Cd4Te3O11(TeO3) (P-1): theory against experiment

Volume: expt.: 13.46 Å³/atom (diffraction) | calculated: DFT-r2SCAN 13.55 Å³/atom; DFT-HSE06 13.62 Å³/atom